r2SCAN+rVV10 gives ordered Rb0.5Li0.5ScO2 in #194 a mean atomic volume of 12 A^3/atom.

r²SCAN predicts that ordered Ba0.5Sr0.5Ru2As2 in #123 has a mean atomic volume of 21 A^3/atom.

r2SCAN+rVV10 gives Cd3Te2Cl2 in #38 a mean atomic volume of 32 A^3/atom.

r2SCAN+rVV10 predicts that La5CTe4 in #87 has a mean atomic volume of 31 A^3/atom.

HSE predicts that Ru2TiGe in #123 has a mean atomic volume of 14 A^3/atom.

r²SCAN predicts that BaBeO2 in Cmce has a mean atomic volume of 13 A^3/atom.

r²SCAN predicts that SrCaTiO4 in #129 has a mean atomic volume of 13 A^3/atom.

r2SCAN+rVV10 predicts that LiCd4Zn6InS12 in #10 has a mean atomic volume of 22 A^3/atom.

r2SCAN+rVV10 predicts that Nb(SeO3)F3 in #143 has a mean atomic volume of 14 A^3/atom.

HSE predicts that MgVO2 in Fd-3m has a mean atomic volume of 10 A^3/atom.

GGA-PBEsol gives Ca2Rh6B in Fm-3m a mean atomic volume of 15 A^3/atom.

r2SCAN+rVV10 gives CdS in #136 a mean atomic volume of 26 A^3/atom. In experiments on CdS (F-43m), the volume is 24.81 Å³/atom (diffraction).

r²SCAN gives Li2SnO3 in #70 a mean atomic volume of 10 A^3/atom.

r²SCAN predicts that MgRh2Ga in P63/mmc has a mean atomic volume of 16 A^3/atom.

HSE gives Mn11ScGe11BO36 in P1 a mean atomic volume of 12 A^3/atom.

vdW-DF3-opt2 gives Ga3Mo2S7 in #174 a mean atomic volume of 21 A^3/atom.

GGA-PBEsol gives PtSi2 in #225 a mean atomic volume of 16 A^3/atom.

HSEsol predicts that Ag8In8SbTe7S7At in #1 has a mean atomic volume of 29 A^3/atom.

r²SCAN predicts that Cu24Al7Sn in #139 has a mean atomic volume of 12 A^3/atom.

r2SCAN+rVV10 gives Sc3ZrAlSi2Te in #63 a mean atomic volume of 20 A^3/atom.

DFT-LDA predicts that Pd7In in #225 has a mean atomic volume of 15 A^3/atom.

r²SCAN gives Li2SiTeS2 in #36 a mean atomic volume of 23 A^3/atom.

r2SCAN+rVV10 gives Au in #147 a mean atomic volume of 18 A^3/atom. As measured, Au (Fm-3m) has a volume of 16.88 Å³/atom (293 K, diffraction).

r2SCAN+rVV10 gives HgIn2Se4 in #227 a mean atomic volume of 27 A^3/atom. When HgIn2Se4 (I-4) is measured, the volume is 28.00 Å³/atom (diffraction).